First-principles data

compound; symmetry; system; experiment; method; remark; result
(110)-oriented Ga₂TeSe₂ surface; No. 109; another cut of the same face; -; r2SCAN+rVV10; -; surface energy σ 0.6 J/m^2
CsMg₄Sb₂P; No. 123; -; -; HSE06, with r2SCAN's spin-orbit correction; -; calculated absorber energy bandgap (Eg) in the photodiode 1.19 eV
SmTi₄N₆; No. 63; -; -; r²SCAN; -; formation energy from the elements -1.8 eV atom⁻¹
Hf₃AlC₂ MAX phase; -; wavelength: 580, thickness: 10; -; r²SCAN; -; "lowest principal plasma energy 1.89 eV; intermediate principal plasma energy normalized to the largest 1; reflectance (580 nm) 46 %; Q_LSP (−ε′/ε″) at 580 nm 0.00; lightness index L* 73; CIELAB a* 0.00"
α-dilithium oxide; -; -; volume 8.23 Å³/atom (diffraction); r²SCAN; -; cell volume per atom 8 Å3/atom
(110)-oriented ordered Sn₀.₅Ge₀.₅ surface; No. 216; -; -; r²SCAN; -; surface energy σ 0.8 J/m^2
barium zirconium borate (BaZr(BO₃)₂); No. 167; (0001) surface plane; -; r²SCAN; -; surface energy σ 0.7 J/m^2
HgCdPCl; Pna21; (100) surface; -; r2SCAN+rVV10; -; surface energy σ 0.3 J/m^2
orthorhombic silicon diarsenide; -; -; SiAs2 (Pa-3): volume 18.21 Å³/atom (diffraction); rev-vdW-DF2; -; cell volume per atom 23 Å3/atom
KTa₂Te₄; No. 25; -; -; r2SCAN+rVV10; -; bulk elastic modulus 35 GPa
CuRuO₄; No. 65; -; -; r2SCAN, for the best-conducting or the mean polarisation; above a zero of ε1 at 1.71 eV that is too damped to count; first plasmon energy Ep (best-conducting or mean polarisation) 4.47 eV
Cu₂BeSnS₄; No. 82; temperature: 300; -; r²SCAN; -; κL,c(300 K) from DFT (r2SCAN) + phonon BTE 6.99 W/mK
LaInO; Cmcm; -; -; HSE06; -; formation energy from the elements -2.1 eV atom⁻¹
Ge5Te6; R-3m; -; -; PBEsol; -; cell volume per atom 26 Å3/atom
SmNbB₄; No. 191; -; -; r²SCAN; -; "300 K resistivity of 8-nm-wide square nanowires from r2SCAN, corrected for spin-orbit interaction where applicable 23.4 micro-ohm cm; τ_Drude (300 K, r2SCAN, SOC-corrected where applicable) 30.4 fs; Ziman resistivity ρe-ph at T = 77 K (r²SCAN plus SOC correction, if any) 0.63 micro-ohm cm; r²SCAN intraband plasma frequency with spin-orbit coupling correction, if any 4.39 eV; d ln ρe-ph/dT at T = 300 K (r2SCAN, SOC-corrected where applicable) 0.489 % per K; ratio of the largest to the smallest principal resistivity 1.96"
Y₂Zr₃Si₄; No. 14; -; -; phonons alone in r2SCAN, at 300 K; -; mean free path of conduction electrons at 300 K with the r2SCAN meta-GGA 3.8 nm
(116)-oriented HoFe₂B₂ surface; No. 139; -; -; r²SCAN; -; work function φ 3.4 eV
V₃AlC₂; No. 194; -; -; r²SCAN; -; formation energy from the elements -0.6 eV atom⁻¹
germanous oxide (GeO); No. 19; -; -; HSE06; -; "lattice thermal conductivity κa at 300 K (Boltzmann transport, HSE06 hybrid functional) 2.71 W/mK; κph,b (300 K, HSE06 BTE) 2.66 W/mK; κL along c at 300 K (HSE06, phonon BTE) 2.85 W/mK; κ-weighted median phonon MFP (HSE06, BTE, 300 K) 17.6 nm; direction-averaged LTC in the isotopically pure limit at 300 K (phonon BTE at the HSE06 level) 2.78 W/mK; HSE06-BTE ratio of four-phonon to total scattering for heat-conducting modes at T = 300 K 5.0 %"
Ba₇B₄S₁₃; No. 15; -; -; HSE06; -; "calculated minimum direct energy gap 3.48 eV; theoretical density 3.75 g/cm³; decomposition energy ΔEd (compound minus competing phases) -4 meV atom⁻¹"
InZr₂S₄; No. 10; -; -; G0W0@r2SCAN; -; "hot-electron lifetime at 2 eV (G0W0) 2.05 fs; G0W0 electron inelastic mean free path at 2 eV 0.9 nm; G0W0 electron inelastic mean free path at 5 eV 0.6 nm; quasihole lifetime at 2 eV from one-shot GW 8.7 fs; G0W0 hole inelastic mean free path at 2 eV 2.8 nm"
(214)-oriented Sc₄NiAu₃ surface; No. 123; without spin polarization; -; r²SCAN; -; surface energy σ 1.3 J/m^2
CaTh4As5; Immm; -; -; r²SCAN; -; cell volume per atom 27 Å3/atom
SrBi3O6; R-3; -; -; PBEsol; -; net magnetization 0.0 μB/atom
Bi₂OSe₂; No. 129; temperature: 600, carriers: electrons, doping: 19; -; phonons at Γ and the response to a field (r2SCAN+rVV10); -; effective PO phonon energy ħω_PO 21 meV
BaMgTe2; Pnma; bands: hse06, direction: fastest, kelvin: 300, field: 100, length: 50, deformation: 0.5; -; ensemble Monte Carlo (on r2SCAN's valleys corrected by HSE06, with an input set by hand); with an input chosen by hand; "transient electron drift velocity averaged over the initial 50 nm at 100 kV/cm 0.54 10⁷ cm/s; electron mobility parallel to the electric field (Monte Carlo) 56 cm²/Vs"
ZnCrO4; Cmcm; (112) surface, no spin; -; r2SCAN+rVV10; -; surface energy σ 0.6 J/m^2
zinc-blende aluminium antimonide; -; -; band gap 1.58 eV (zincblende, 300 K); HSE06; -; calculated bandgap 1.8 eV
trigonal trimagnesium diarsenide; -; -; -; r²SCAN; -; bulk elastic modulus 59 GPa
SrY₂Se₄; No. 62; -; -; r2SCAN+rVV10; -; net magnetization 0.0 μB/atom
In2Si2O7; C2/m; -; -; PBE0, of the electrons alone, at long wavelengths; -; "Δn 0.073; real part of the refractive index 1.761"
InZr₄Te₈; No. 166; -; -; the Boltzmann equation for a metal (on r2SCAN's electron-phonon coupling, with PBEsol's spin-orbit correction); -; "conduction-electron mean free path at 300 K calculated with r2SCAN plus any correction for spin-orbit interaction 4.0 nm; phonon-limited electrical resistivity at 300 K 136.43 micro-ohm cm; 300 K resistivity of 8-nm-wide square nanowires from r2SCAN, corrected for spin-orbit interaction where applicable 122.4 micro-ohm cm; τ_Drude (300 K, r2SCAN, SOC-corrected where applicable) 10.3 fs; resistivity along the most resistive direction divided by that along the least resistive (r²SCAN, any spin-orbit correction included) 10.92; phonon-limited resistivity at 300 K along the most conductive direction (r2SCAN, with any spin-orbit correction) 95.12 micro-ohm cm"